iron trigallide (space group P4₂/mnm) / PBE+D3 / longitudinal wave velocity vl 5.45 km s⁻¹ / transverse sound velocity vt 3.20 km s⁻¹ / Debye temperature TD 420 K [measured: Debye temperature = 382 K (single crystal, calorimetric, T^3 term of heat capacity below 3 K)]
B2 PdIn / AM05 / longitudinal wave velocity vl 4.16 km s⁻¹ / transverse sound velocity vt 1.83 km s⁻¹ / Debye temperature TD 233 K
Ce₃Pd₃Bi₄ (space group I4̄3d) / revTPSS / longitudinal wave velocity vl 3.65 km s⁻¹ / transverse sound velocity vt 1.97 km s⁻¹ / Debye temperature TD 226 K
Y3Fe5O12 (space group Ia-3d) / PBEsol / longitudinal wave velocity vl 6.86 km s⁻¹ / transverse sound velocity vt 3.58 km s⁻¹ / Debye temperature TD 529 K [measured: longitudinal speed of sound = 7.29 km/s (garnet, 293 K), transverse speed of sound = 3.87 km/s (garnet, single crystal), Debye temperature = 562 K (garnet, from elastic constants)]
AlB2-type manganese diboride / PBE / longitudinal wave velocity vl 9.11 km s⁻¹ / transverse sound velocity vt 5.50 km s⁻¹ / Debye temperature TD 908 K [measured: Debye temperature = 630 K (calorimetric, low temperature, acoustic modes only convention, low-temperature heat capacity)]
Heusler Ni₂HfSn / AM05 / longitudinal wave velocity vl 4.62 km s⁻¹ / transverse sound velocity vt 2.19 km s⁻¹ / Debye temperature TD 294 K [measured: Debye temperature = 280 K (calorimetric, low-temperature specific heat)]
magnesium aluminum oxide spinel / r2SCAN+D3 / longitudinal wave velocity vl 9.81 km s⁻¹ / transverse sound velocity vt 5.45 km s⁻¹ / Debye temperature TD 845 K [measured: longitudinal speed of sound = 9.73 km/s (spinel, polycrystal), transverse speed of sound = 5.65 km/s (spinel), Debye temperature = 860 K]
trirutile cobalt antimonate / r2SCAN+rVV10 / longitudinal wave velocity vl 7.15 km s⁻¹ / transverse sound velocity vt 3.85 km s⁻¹ / Debye temperature TD 560 K
zinc-blende GaAs (space group F-43m) / SCAN / longitudinal wave velocity vl 5.05 km s⁻¹ / transverse sound velocity vt 2.98 km s⁻¹ / Debye temperature TD 345 K [measured: longitudinal speed of sound = 5.24 km/s, transverse speed of sound = 3.35 km/s (300 K), Debye temperature = 360 K (zinc blende, calorimetric)]
RbC8 (space group Fddd) / AM05 / longitudinal wave velocity vl 8.80 km s⁻¹ / transverse sound velocity vt 5.27 km s⁻¹ / Debye temperature TD 349 K [measured: Debye temperature = 361.9 K (calorimetric, low-temperature calorimetry)]
cobalt phosphorus trisulfide (space group C2/m) / r2SCAN+D3 (remark: D3 may have made this false) / longitudinal wave velocity vl 4.68 km s⁻¹ / transverse sound velocity vt 2.69 km s⁻¹ / Debye temperature TD 296 K
CaBi₂ (space group Cmcm) / vdW-DF-cx / longitudinal wave velocity vl 2.92 km s⁻¹ / transverse sound velocity vt 1.59 km s⁻¹ / Debye temperature TD 169 K [measured: Debye temperature = 157 K (orthorhombic ZrSi2 type, single crystal, calorimetric, low-temperature specific heat in 500 Oe)]
cubic iron germanide / revPBE+D3 / longitudinal wave velocity vl 6.04 km s⁻¹ / transverse sound velocity vt 3.37 km s⁻¹ / Debye temperature TD 486 K [measured: Debye temperature = 390 K (cubic B20, single crystal, calorimetric, low-temperature specific heat)]
barium nickel tungstate (space group Fm3̄m) / AM05 / longitudinal wave velocity vl 5.46 km s⁻¹ / transverse sound velocity vt 3.00 km s⁻¹ / Debye temperature TD 424 K
periclase (magnesia) / rev-vdW-DF2 / longitudinal wave velocity vl 9.53 km s⁻¹ / transverse sound velocity vt 5.95 km s⁻¹ / Debye temperature TD 919 K [measured: longitudinal speed of sound = 9.71 km/s (Voigt-Reuss-Hill average of measured elastic constants), transverse speed of sound = 6.039 km/s (rock salt, 293 K, Hill average of single-crystal constants, resonance), Debye temperature = 950 K (cubic, single crystal)]
B2 thallium(I) bromide / r2SCAN / longitudinal wave velocity vl 2.27 km s⁻¹ / transverse sound velocity vt 1.18 km s⁻¹ / Debye temperature TD 123 K [measured: longitudinal speed of sound = 2.142 km/s (CsCl type, single crystal, 298 K, Hill average of single-crystal constants, ultrasonic pulse), transverse speed of sound = 1.096 km/s (CsCl type, single crystal, 298 K, Hill average of single-crystal constants, ultrasonic pulse), Debye temperature = 115.6 K (CsCl type, single crystal, 298 K, from elastic constants, Hill average of single-crystal constants, ultrasonic pulse)]